{"compound": "AuRbSiH6", "space_group": "P1", "method": "r2SCAN shifted to the HSE06 gap", "long-wavelength index of refraction": 1.79, "ion-clamped dielectric constant": 3.22, "index of refraction n for 589 nm light": 1.84, "birefringence Δn at long wavelengths": 0.072, "Δn at 589 nm": 0.075, "reciprocal dispersive power": 22}
{"compound": "Co4GeAs3", "space_group": "Pm", "method": "DFT-r2SCAN", "shortest Co–As distance [Å]": 2.27, "shortest Co–Ge distance [Å]": 2.32}
{"compound": "Ca2CrN3", "space_group": "C2/c", "method": "DFT-r2SCAN", "electric field gradient (EFG) V_zz at chromium nuclei [×10²¹ V/m²]": 3.89, "asymmetry parameter η of the Cr EFG tensor": 0.36, "absolute value of the nuclear quadrupole coupling constant of chromium [MHz]": 14.1, "max. NQR freq. (Cr) [MHz]": 7.21}
{"compound": "Fe5Rh", "space_group": "Cmmm", "method": "DFT-r2SCAN", "bulk elastic modulus [GPa]": 191}
{"compound": "lanthanum yttrium hafnium phosphide (La2YHfP4)", "space_group": "P2/m", "method": "DFT-r2SCAN", "DOS(E_F) [per eV per atom]": 0.22}
{"compound": "C12H11N3O4", "space_group": "P21", "method": "r2SCAN+rVV10", "shortest H–N distance [Å]": 1.02, "shortest C–H distance [Å]": 1.08, "shortest O–N distance [Å]": 1.23, "shortest C–O distance [Å]": 1.26, "shortest C–N distance [Å]": 1.33, "NN C–C separation [Å]": 1.37}
{"compound": "intermetallic CaNi2Cu", "space_group": "R3m", "method": "DFT-r2SCAN", "imaginary part of the interband dielectric function at 0.5 eV": 24, "imaginary part of the interband dielectric function at 0.75 eV": 18, "imaginary part of the interband dielectric function at 1 eV": 15, "imaginary part of the interband dielectric function at 1.25 eV": 16, "imaginary part of the interband dielectric function at 1.5 eV": 23, "imaginary part of the interband dielectric function at 2 eV": 15}
{"compound": "NiSbO4", "space_group": "I41md", "method": "r2SCAN+U", "calculated E_CBM − E_VBM in the gapped spin channel [eV]": 2.57}
{"compound": "intermetallic TiFe14Ga", "space_group": "Cmmm", "method": "DFT-r2SCAN", "electric field gradient (EFG) V_zz at titanium nuclei [×10²¹ V/m²]": 2.89, "asymmetry parameter η of the Ti EFG tensor": 0.22, "absolute value of the nuclear quadrupole coupling constant of titanium [MHz]": 17.3, "max. NQR freq. (Ti) [MHz]": 3.68, "electric field gradient (EFG) V_zz at gallium nuclei [×10²¹ V/m²]": 1.72, "asymmetry parameter η of the Ga EFG tensor": 0.70}
{"compound": "intermetallic Sc3Ni4Sn2", "space_group": "P-3m1", "method": "DFT-r2SCAN", "stiffness matrix element C11 [GPa]": 192, "stiffness matrix element C12 [GPa]": 96.7, "stiffness matrix element C13 [GPa]": 67.3, "stiffness matrix element C33 [GPa]": 215, "stiffness matrix element C44 [GPa]": 39.3, "stiffness matrix element C14 [GPa]": -14.6}
{"compound": "cesium silver barium chloride (Cs2Ag2BaCl6)", "space_group": "C2/m", "method": "r2SCAN+rVV10", "effective hole mass parallel to b [m_0]": 1.9, "hole mass along an axis tilted 4° from [10−1] [m_0]": 2.4, "hole mass 25° off the ab-plane normal [m_0]": 9.8}
{"compound": "intermetallic Y2CuGa2", "space_group": "P4/mbm", "method": "DFT-r2SCAN", "cell volume per atom [Å^3/atom]": 20.9}
{"compound": "ScPd5B", "space_group": "P4/mmm", "method": "DFT-r2SCAN", "cell volume per atom [Å^3/atom]": 14.3}
{"compound": "intermetallic Zr2Be2Tl", "space_group": "Cmmm", "method": "DFT-r2SCAN", "per-atom electron population of the occupied Zr(4d) states": 2.9, "occupied Zr 4d band centre relative to E_F [eV]": -1.50, "per-atom electron population of the occupied Tl(6s) states": 1.2, "occupied Tl 6s band centre relative to E_F [eV]": -7.22, "per-atom electron population of the occupied Tl(6p) states": 2.2, "occupied Tl 6p band centre relative to E_F [eV]": -2.27}
{"compound": "scandium aluminum carbide (Sc3Al3C)", "space_group": "Fd-3m", "method": "DFT-r2SCAN", "magnetic moment [Bohr magnetons per atom]": 0.00}
{"compound": "CuMoSbO6", "space_group": "P42nm", "method": "r2SCAN+U", "conduction-band effective mass [m_0]": 2.20}
{"compound": "CuSeO3", "space_group": "P21/m", "method": "r2SCAN+rVV10", "cell volume per atom [Å^3/atom]": 13.7, "expt.": "CuSeO3 (P-1): volume 13.20 Å³/atom (diffraction)"}
{"compound": "BaNiSi3", "space_group": "Cmcm", "method": "DFT-r2SCAN", "imaginary part of the interband dielectric function at 3 eV": 15, "imaginary part of the interband dielectric function at 5 eV": 10}
{"compound": "indium bismuth arsenide (In2BiAs)", "space_group": "P-4m2", "method": "r2SCAN+rVV10", "formation enthalpy [eV atom⁻¹]": -0.15}
{"compound": "Sr3Mg7Pt4", "space_group": "C2/m", "method": "DFT-r2SCAN", "unscreened Drude ħω_p [eV]": 3.70, "minimum unscreened plasma energy over polarizations [eV]": 3.30, "position of the lowest plasmon resonance [eV]": 7.57, "−ε′/ε″ (633 nm)": 0.77, "α_s (opaque sample) [%]": 33, "visible transmittance T_vis at a film thickness of 10 nm [%]": 34}
{"compound": "intermetallic Y13Mg2", "space_group": "P-1", "method": "DFT-r2SCAN", "cell volume per atom [Å^3/atom]": 32.0}
{"compound": "barium strontium iron oxide (Ba3SrFe2O9)", "space_group": "P-3m1", "method": "r2SCAN+U", "mean Fe spin magnetic moment including the spin polarization it induces [μB]": 3}
{"compound": "Rb3K3PbBr8", "space_group": "R-3m", "method": "DFT-r2SCAN", "non-SOC r2SCAN band gap [eV]": 4.35}
{"compound": "La3AgAl2", "space_group": "P4/mmm", "method": "DFT-r2SCAN", "electric field gradient (EFG) V_zz at aluminum nuclei [×10²¹ V/m²]": -1.58, "asymmetry parameter η of the Al EFG tensor": 0.00, "absolute value of the nuclear quadrupole coupling constant of aluminum [MHz]": 5.59, "max. NQR freq. (Al) [MHz]": 1.68}